We ran SCAN on Mn3Co3Sn2 (space group P4mm) (+2.25% uniaxial strain along [100]) (remark: not the ground state) and found that its near-Fermi-level density of states (DOS, window half-width ≈ 0.2 eV) is 0.670 states/eV per atom, its DOS spin polarization near EF is -46.46 % and its maximum local spin moment is 3.238 μB.
We ran r2SCAN on sodium iron trifluoride (space group Cmcm) (spins alternating (110) planes) (remark: doubtful: it includes the strain energy of another functional's geometry) and found that its ΔE relative to the FM-initialized calculation is 14.96 meV per Fe atom.
When Pb2HfSnO6 (space group I4mm) is calculated with PBEsol, the lowest optical phonon frequency at Γ (imaginary shown as negative) is -84.07 cm^-1, the ε∞ (isotropic average) is 5.980, the mean long-wavelength refractive index is 2.445 and the optical anisotropy Δn (ne − no) is -0.069.
We ran PBEsol on Fe2RuGa (space group Fm-3m) and found that its magnetic moment is 1.30 μ_B/atom.
We ran rev-vdW-DF2 on ordered TiW0.5Mo0.5Te4 (space group P-6m2) (-0.8% uniaxial strain along [1-100]) and found that its calculated band gap is 0.00 eV.
We ran PBE on Pb2MgSe2Te (space group Immm) and found that its calculated minimum direct band gap is 1.272 eV.
We ran PBE+D3(BJ) on titanium(IV) sulfide (space group P-3m1) (+1.2% uniaxial strain along [1-100]) (remark: without LO-TO splitting) and found that its top zone-centre optical mode is 376 cm^-1.
We ran r2SCAN on Ti2Ru3RhAl2 (space group P4/mmm) (+2% biaxial strain in the (001) plane) and found that its a-axis lattice constant is 3.106 angstrom, its unit-cell parameter c is 11.89 angstrom, its mass per unit volume is 8.043 g/cc, its ⟨dNN⟩ is 2.612 angstrom, its d_min(Al–first shell) is 2.599 angstrom and its distance from Al to its farthest first-shell neighbor is 3.106 angstrom.
When Sn4S3Se5 (space group Cm) (-1% biaxial strain in the (100) plane) is calculated with HSEsol, the calculated band gap is 1.19 eV.
We ran SevenNet-l3i5 (machine-learned potential) on Ba4Zr2SnPbO12 (space group I4/mmm) (+2.25% shear strain between [110] and [001]) and found that its strain energy is 1.814 meV per atom and its shear stress is 1.674 GPa.
When Hf4Se5Te3 (space group Cm) (Cm order with 46% unlike pairs) is calculated with RPBE (remark: doubtful: it includes the strain energy of another functional's geometry), the relative energy vs. the Cm ordering with 33% heteroatomic pairs is -7.236 meV per atom.
We ran PET-OMAD-S (machine-learned potential) on Ni6MgAlC2 (space group P4/mmm) (-1.5% biaxial strain in the (001) plane) and found that its strain energy is 6.268 meV per atom and its average of the two in-plane principal stresses (tension taken as positive) is -6.457 GPa.
When magnesium sulphide (space group P6_3mc) (-1.5% biaxial strain in the (0001) plane) is calculated with PET-MAD-S 1.6 (machine-learned potential), the volume per atom is 22.3 Å3/atom. In experiments on unstrained MgS (Fm-3m), the volume is 17.61 Å³/atom (diffraction).
We ran SevenNet-l3i5 (machine-learned potential) on SrPbZr2O6 (space group I-42m) and found that its volume per atom is 14.5 Å3/atom.
When W3MoSe6Te2 (space group Pmm2) is calculated with PBE+D3(BJ), the lowest optical phonon frequency at Γ (imaginary shown as negative) is 27.22 cm^-1.
When Bi2FeScO6 (space group P4/mmm) is calculated with PBEsol+U, the magnetic moment is 0.25 μ_B/atom.
When La4NiCu2Bi8 (space group I-42m) is calculated with PBE, the maximum local spin moment is 0.000 μB.
We ran MACE-MPA-0 (machine-learned potential) on PbSiC2 (space group P-4m2) and found that its formation enthalpy is 0.62 eV per atom.
When ordered CuGa0.5Al0.5Te2 (space group I-4) is calculated with PBE, the hole conductivity effective mass (directional harmonic mean) is 0.157 m₀.
We ran r2SCAN on magnesium orthogermanate (space group P-3m1) and found that its bulk elastic modulus is 120 GPa. Experiment gives Mg2GeO4 (olivine, Pnma) a bulk modulus of 122.6 GPa (298 K).
We ran PBEsol on CoNiCuAl (space group P4mm) (on the lattice of PtNiCuAl) and found that its ⟨dNN⟩ is 2.503 angstrom and its average nearest-neighbor distance at the 14-coordinate Co site is 2.685 angstrom.
We ran mBJ on ordered Ta0.75Nb0.25NO (space group Cm) (+1% biaxial strain in the (001) plane) (remark: doubtful) and found that its hole conductivity effective mass (directional harmonic mean) is 1.435 m₀.
We ran WC on TaRhCo2 (space group P4/mmm) (remark: doubtful: it includes the strain energy of another functional's geometry) and found that its formation enthalpy is -0.37 eV per atom.
When TaVCN (space group P3m1) is calculated with SevenNet-0 (machine-learned potential), the formation enthalpy is -0.62 eV per atom.
When ordered PdSi0.25Ge0.75 (space group Pm) (at 20 GPa) is calculated with PBEsol, the near-Fermi-level density of states (DOS, window half-width ≈ 0.2 eV) is 0.234 states/eV per atom.
When NiAs-type CrSb (space group P63/mmc) is calculated with MACE-MPA-0 (machine-learned potential), the formation enthalpy is 0.09 eV per atom. In experiments on it, the formation enthalpy is -5.999 kJ/mol, or -0.03109 eV/atom (powder, 298 K, high-temperature direct synthesis calorimetry).
When LaRh3B (space group Pm-3m) is calculated with r2SCAN, the near-Fermi-level density of states (DOS, window half-width ≈ 0.2 eV) is 0.691 states/eV per atom.
When ordered Cd0.75Zn0.25Se (space group P-43m) (on the lattice of Cd3ZnS4) is calculated with PBE (remark: doubtful), the ε∞ (isotropic average) is 7.579 and the mean long-wavelength refractive index is 2.753.
When stannic oxide (space group P6_3mc) (+3% biaxial strain in the (0001) plane) is calculated with PBE+D3(BJ), the strain energy is 23.30 meV per atom and the average of the two in-plane principal stresses (tension taken as positive) is 9.114 GPa.
When InGa3Al2P6 (space group Cm) is calculated with PET-OMAD-S (machine-learned potential), the lowest optical phonon frequency at Γ (imaginary shown as negative) is 52.23 cm^-1.
We ran LDA (VWN) on YGaAlN3 (space group Imm2) (on the lattice of ScGaAlN3) and found that its calculated band gap is 1.43 eV.
When As2AlN3 (space group R3) is calculated with PET-OMat-S (machine-learned potential), the lowest optical phonon frequency at Γ (imaginary shown as negative) is -362.0 cm^-1.